Simulation summary

PBE predicts that C15 Al₂Y has an average volume per atom of 20.4 Å³ per atom.
HSE06+D3 gives cubic Mo₄GaS₈ an average volume per atom of 17.0 Å³ per atom. Experimentally, it has a volume of 17.77 Å³/atom (diffraction).